Simulation summary

At the rSCAN level, rock-salt AgCl (under uniaxial strain of +1.5% in the [110] direction) (remark: doubtful) shows a hole mass (harmonic mean over directions) of 0.682 m_e. At the PBE level, Ag2Se (Fm-3m, No. 225) (-1.2% equibiaxial strain in (001)) shows a volume of 22.2 Å³ per atom. In experiments on unstrained Ag2Se (P212121), the volume is 19.80 Å³/atom (diffraction). According to LDA, antiperovskite Na3OCl has a lowest optical phonon at the zone centre (negative if imaginary) of 81.59 cm⁻¹, a mean electronic relative permittivity of 2.972, a long-wavelength refractive index (mean over directions) of 1.724 and a birefringence (extraordinary less ordinary index) of 0.000. According to optB88-vdW, face-centered cubic Rh has a volume of 14.0 Å³ per atom. Measurements on it find a volume of 13.75 Å³/atom (diffraction). According to WC, PtNi3GeSi3 (Pm) (+4.5% biaxial strain in the (010) plane, other dimensions held) has a density of states within about 0.2 eV of the Fermi level of 0.365 states/eV per atom. According to PBEsol, wurtzite InAs (-0.5% equibiaxial strain in (0001)) has an energy relative to the unstrained cell of 0.706 meV/atom and a mean in-plane stress, positive in tension of -0.607 GPa. At the WC level, Co3NiSi4 (R3, No. 146) shows a theoretical band gap of 0.00 eV. At the LDA level, CaF2 (Fm-3m) (-1% biaxial strain in the (111) plane) shows an electron effective mass of 0.55 electron masses.